Simulation summary

Formula; Symmetry; Case; expt.; Functional; Remark; Result
Ga2AlP2As; P3m1; neutral Al interstitial, 24-atom cell, from the pure elements; -; GGA-PBEsol; doubtful; energy of formation 3.47 eV
rhombohedral zinc indium sulfide; -; -; band gap = 2.86 eV (single crystal, optical absorption at room temperature); r²SCAN+D3(BJ); -; "calculated widest DOS gap near the Fermi level E_F 0.625 eV; calculated occupied-unoccupied gap 0.625 eV"
Li4Zn4Sb3P; P-43m, no. 215; -; -; GGA-PBEsol; -; E_f -0.36 eV atom⁻¹
WCu5(10-10) surface; P6322, no. 182; 11.6 Å thick layer; -; MACE-MPA-0 (machine-learned potential); -; surface energy γ 2.07 J/m²
PtSeTe(11-20) surface; P3m1, no. 156; 3.9 Å thick layer; -; GGA-PBE; -; VBM depth below vacuum 4.12 eV
hcp cobalt(0001) surface; P63/mmc, no. 194; 6.0 Å thick layer; -; LDA (VWN); -; "density of electronic states g(E) within roughly 0.2 eV on either side of the Fermi level 1.262 states/eV per atom; spin polarisation near the Fermi level -74.83 %; largest atomic spin magnetic moment 1.776 μB"
monoclinic gallium(III) sulfide(010) surface; Cc, no. 9; 9.8 Å thick layer; -; PET-OMat-S (machine-learned potential); -; surface energy γ 0.41 J/m²
SnGeO4; Pnc2, no. 30; neutral germanium-on-tin antisite defect (Ge_Sn), 24 atoms per supercell; -; r2SCAN meta-GGA; -; "mean outward relaxation of the nearest neighbours around the defect -0.106 Å; largest displacement of a host atom 0.146 Å"